Computed values

r2SCAN gives AgPtAsS2 (Cmc21) a high-frequency relative permittivity of 15.9, an ionic permittivity of 3.30, a refractive index n of 3.99, a birefringence δ of 0.380, a below-gap reflectance of 0.359 and an αe of 19.3 Å³ per formula unit. r2SCAN and r2SCAN+rVV10 gives orthorhombic HfSnTe4 (#36) a high-frequency relative permittivity of 12.7, an ionic permittivity of 3.72, a refractive index n of 3.56, a birefringence δ of 0.849, a below-gap reflectance of 0.315 and an αe of 36.1 Å³ per formula unit. HSE06 gives monoclinic NiSn3(PO4)4 (#6) a high-frequency relative permittivity of 3.19, a refractive index n of 1.78, a birefringence δ of 0.045, a below-gap reflectance of 0.079 and an αe of 30.3 Å³ per formula unit. HSE06 predicts that rhombohedral BaCa6O(AsO4)4 (#166) has a high-frequency relative permittivity of 2.98, a refractive index n of 1.73, a birefringence δ of 0.004, a below-gap reflectance of 0.071 and an αe of 37.3 Å³ per formula unit. HSE06 gives CaZnSi2O6 clinopyroxene a high-frequency relative permittivity of 2.95, a refractive index n of 1.72, a birefringence δ of 0.035, a below-gap reflectance of 0.070 and an αe of 10.4 Å³ per formula unit. Experiment gives it a refractive index of 1.72 (powder, at 589 nm, middle principal value, optical microscopy). HSE06 predicts that monoclinic SrCa3Cu2O6 (#8) has a high-frequency relative permittivity of 4.18, a refractive index n of 2.04, a birefringence δ of 0.310, a below-gap reflectance of 0.118 and an αe of 19.1 Å³ per formula unit. r2SCAN and r2SCAN+rVV10 gives orthorhombic YGaS3 (#40) a high-frequency relative permittivity of 5.02, an ionic permittivity of 4.28, a refractive index n of 2.24, a birefringence δ of 0.299, a below-gap reflectance of 0.147 and an αe of 17.3 Å³ per formula unit. HSE06 gives orthorhombic LiY(CN2)2 (#60) a high-frequency relative permittivity of 3.49, a refractive index n of 1.87, a birefringence δ of 0.556, a below-gap reflectance of 0.092 and an αe of 11.4 Å³ per formula unit. r2SCAN gives monoclinic SrSi(PO4)2 (#12) a high-frequency relative permittivity of 2.70, an ionic permittivity of 6.50, a refractive index n of 1.64, a birefringence δ of 0.018, a below-gap reflectance of 0.059 and an αe of 12.1 Å³ per formula unit. HSE06 gives α-GdB3O6 a high-frequency relative permittivity of 3.08, a refractive index n of 1.76, a birefringence δ of 0.087, a below-gap reflectance of 0.075 and an αe of 9.58 Å³ per formula unit. HSE06 gives trigonal BaPdIrO6 (#149) a high-frequency relative permittivity of 6.49, a refractive index n of 2.55, a birefringence δ of 0.862, a below-gap reflectance of 0.190 and an αe of 21.1 Å³ per formula unit. HSE06 gives trigonal Ba3SnTa2O9 (#164) a high-frequency relative permittivity of 4.76, a refractive index n of 2.18, a birefringence δ of 0.071, a below-gap reflectance of 0.138 and an αe of 30.7 Å³ per formula unit.